First-principles data

r2SCAN run on ferroelectric lithium tantalate (space group R3c) finished: heat of formation = -2.95 eV atom⁻¹ [observed: formation enthalpy -1419.2 kJ/mol (hexagonal, 298 K)]
r2SCAN+rVV10 run on MgMnVTe3 (space group P-6c2) finished: noncollinear (NCL) energy gain ΔE vs. the lowest collinear (CL) state = 0.0 meV per magnetic atom, energy lowering due to spin noncollinearity with the structure frozen = 0.0 meV per magnetic atom, E(lowest coplanar or collinear) − E(noncoplanar) = 0.0 meV per magnetic atom, E(trial's own order) − E(lowest order found, collinear or not) = 0.0 meV per magnetic atom, net magnetization per magnetic atom after relaxation of the spin directions = 0.00 μ_B, magnetization allowing for noncollinear spins = 0.00 T
r2SCAN run on VCr3 (space group Fm-3m), (1 1 0) facet finished: electron work function = 4.52 eV
r2SCAN+U run on Sr2MnHfO6 (space group I4/m) finished: calculated E_g (direct) = 2.31 eV
HSEsol run on MgGaAlS4 (space group P4122) finished: calculated E_g (direct) = 2.21 eV, calculated density = 3.23 g cm⁻³, E_compound − E_competing phases = 18 meV per atom
r2SCAN with spin-orbit coupling run on CsPbBi (space group C222_1) finished: valence-band-edge spin splitting calculated with r²SCAN = 17 meV, Rashba parameter at the VBM (r2SCAN) = 0.45 eV Å, fraction of the valence-band-edge spin texture along a single axis (r2SCAN) = 100 %, overall proportion of VBM spin polarization along one axis from r2SCAN = 100 %, r2SCAN spin splitting at the conduction band minimum = 290 meV
r2SCAN run on Mn4PN5 (space group C222) finished: heat of formation = -0.60 eV atom⁻¹
r2SCAN run on U2CoOs (space group C2) finished: modulus of elasticity in shear = 50 GPa, Young's modulus of elasticity = 136 GPa
r2SCAN+rVV10 run on PbGd4O4Br (space group P4_2/mmc) finished: maximum local magnetic moment = 6.84 μ_B, saturation magnetisation μ_0M_s = 0.01 T, abs(P(E_F)) = 5 %, ferromagnetic stabilization energy relative to the lowest competing magnetic order = -9 meV per magnetic atom
r2SCAN run on Li2Mn2O3 (space group I4/mmm) (remark: the magnetic order is undecided) finished: maximum local magnetic moment = 3.33 μ_B, saturation magnetisation μ_0M_s = 0.00 T, abs(P(E_F)) = 0.0 %, ferromagnetic stabilization energy relative to the lowest competing magnetic order = -4 meV per magnetic atom
r2SCAN run on CuNiMn6O12 (space group P1) finished: calculated band gap = 0.00 eV
r2SCAN run on KFeAs2 (space group Cm) finished: maximum local magnetic moment = 2.95 μ_B, saturation magnetisation μ_0M_s = 0.00 T, abs(P(E_F)) = 0.0 %, ferromagnetic stabilization energy relative to the lowest competing magnetic order = -329.5 meV per magnetic atom
r2SCAN run on VReCl6 (space group P312) finished: μ_0M (r2SCAN) = 0.00 T
r2SCAN run on Na2AgI4 (space group Cm) finished: cell volume per atom = 36.3 Å^3/atom
r2SCAN run on copper(II) orthovanadate (Cu3V2O8) (space group P-1) finished: cell volume per atom = 10.6 Å^3/atom [observed: volume 11.98 Å³/atom (diffraction)]
PBEsol+DMFT at 600 K with a fixed double counting run on MgNi2P (space group Pnma) finished: relative DMFT spectral weight of the magnetic ions at the poorer gap edge (taken as 0 for no gap or a gap set by a wide band) = 0.0 %
r2SCAN+U run on KTiF4 (space group P4/mmm) finished: calculated density = 2.68 g cm⁻³, E_compound − E_competing phases = 76 meV per atom
PBE run on Zr3N4 (space group C2/m) finished: calculated density = 5.71 g cm⁻³, E_coh per atom = 7.21 eV atom⁻¹ [observed: Zr3N4 (cubic (c-Zr3N4), I-43d): density 7.15 g/cm³]
HSE06 with spin-orbit coupling run on SnP2Se6 (space group R3) finished: difference between the direct and fundamental band gaps (HSE06+SOC) = 0.15 eV, SOC-induced band gap narrowing (HSE06) = 0.02 eV
r2SCAN+rVV10 run on FeSbS3 (space group Pm) finished: cell volume per atom = 21.6 Å^3/atom
PBE run on LiCaPb (space group P-6m2) finished: cell volume per atom = 26.2 Å^3/atom [observed: volume 25.73 Å³/atom (293 K, diffraction)]
a fit to the RPA's screening (on r2SCAN's bands) run on SrAlPbH (space group P3m1) finished: screening wavenumber = 1.14 Å⁻¹
r2SCAN run on RbMn3TiO8 (space group Cm) finished: heat of formation = -2.32 eV atom⁻¹
PBE+U run on cubic cobalt(II) oxide (space group Fm-3m) finished: net magnetic moment μ = 0.00 μB/atom
r2SCAN+U+rVV10 run on Na3BiMn2O6 (space group P-1) finished: maximum local magnetic moment = 3.32 μ_B, saturation magnetisation μ_0M_s = 0.00 T, ferromagnetic stabilization energy relative to the lowest competing magnetic order = -28 meV per magnetic atom
HSE06 run on KNaLu2Te4 (space group R-3m) finished: calculated E_g (direct) = 3.17 eV
PBE run on RbIrS2 (space group R-3m) finished: heat of formation = -0.67 eV atom⁻¹
the RPA on formation and cohesion (on PBEsol's orbitals) run on Cs2TlBiBr6 (space group R-3) finished: compound formation energy from RPA total energies = -1.37 eV atom⁻¹, atomisation energy per atom within the random phase approximation (RPA) = 2.58 eV atom⁻¹
r2SCAN+rVV10 run on BaMgSb (space group P4/nmm) finished: heat of formation = -0.83 eV atom⁻¹
HSE06 run on Rb2Te (space group P-62m) finished: calculated E_g (direct) = 2.34 eV
r2SCAN run on B2 rhodium silicide finished: heat of formation = -0.51 eV atom⁻¹ [observed: RhSi (P213): formation enthalpy -122.17 kJ/mol]
r2SCAN+U+rVV10 run on FeNbI6 (space group P-31m) finished: calculated density = 5.20 g cm⁻³